r²SCAN+rVV10 predicts that CaCl2-type CaBr2 in Pnnm has a unit-cell edge length a of 6.497 Å, a unit-cell edge length b of 6.896 Å and a c of 4.299 Å. In the lab, it shows a = 6.584, b = 6.871, c = 4.342 Å (diffraction, on the paper's own axes).